DFT results

Within CHGNet 0.3.0 (machine-learned potential), monoclinic aluminum niobate in C2/m (+0.5% uniaxial strain along [001]) is found to have an E_strain of 0.214 meV atom⁻¹ and a longitudinal stress in uniaxial tension (+) or compression (−) of 1.036 GPa. Within GGA-PBEsol, magnesium zinc oxide (MgZn3O4) in P3m1 (+2% biaxial strain in the (0001) plane) (remark: doubtful) is found to have an average ε∞ of 4.536. Within HSE, bismuth aluminum oxide (BiAlO3) in R3m is found to have a computed band gap Eg of 3.75 eV. Within HSE06@PBE, Al6PAs5 in P3m1 is found to have a computed direct band gap of 2.896 eV. Al2AsP in P3m1 was studied in GGA-PBE, where its mean atomic volume equals 22.2 Å3/atom. Within GGA-PBEsol, BaCaSn2O6 in Amm2 is found to have a computed band gap Eg of 1.50 eV. hexagonal tungsten trioxide in P6/mmm was studied in revPBE, where its mean atomic volume equals 15.5 Å3/atom. Measurements on it find a volume of 14.99 Å³/atom (diffraction). Within r²SCAN, half-Heusler titanium cobalt antimonide (at 2 GPa) is found to have a lattice parameter along the a axis of 5.828 Å, a calculated density of 7.668 g cm⁻³, a mean nearest-neighbor separation of 2.524 Å, a shortest Sb nearest-neighbour distance of 2.524 Å, a longest Sb bond length in the first coordination shell of 2.524 Å and a relative volume change of -1.249 %. When TiCoSb (half-Heusler, MgAgAs type, F-43m) at ambient pressure is measured, a = 5.882 Å (ceramic, 300 K, X-ray powder diffraction with Ge standard). Sr2SeSO2 in R3m was studied in r²SCAN, where its me* equals 0.67 m_e. Ca6AuMg in C2/m was studied in GGA-PBE, where its mean atomic volume equals 34.8 Å3/atom. Within r²SCAN, hafnium tungsten titanium oxide (HfW2TiO8) in P2/m (-1.2% biaxial strain in the (001) plane) is found to have a longest W bond length in the first coordination shell of 2.043 Å and a strain perpendicular to the (001) plane of 1.586 %. hafnium titanium vanadium nitride (HfTi2VN4) in P2/m (on the lattice of HfTi2NbN4) was studied in GGA-PBE, where its mean nearest-neighbor separation equals 2.169 Å and its ⟨d⟩ from the V site to its 6 NNs equals 2.195 Å. Within GGA-PBEsol, potassium titanium sulfide (KTiS2) in R-3m is found to have a density of states within about 0.2 eV of the Fermi energy of 0.518 states/eV per atom, an avg. Fermi velocity vF of 2.093 10⁵ m/s, a spin polarisation of the electronic states near the Fermi level of 44.45 % and a maximum site-projected spin moment of 0.594 μ_B. HfTlAlBi2 in P-4m2 was studied in PET-OMAD-S (machine-learned potential), where its mean atomic volume equals 31.0 Å3/atom. Within HSE06@PBE, CaFCl in P63/mmc (+1% biaxial strain in the (11-20) plane) is found to have a computed band gap Eg of 7.13 eV. cuprite (cuprous oxide) was studied in GGA-PBEsol, where its harmonic average of the effective mass of holes over crystal directions equals 0.356 m_e. When it is measured, the hole mass is 0.58 m_e (cyclotron resonance).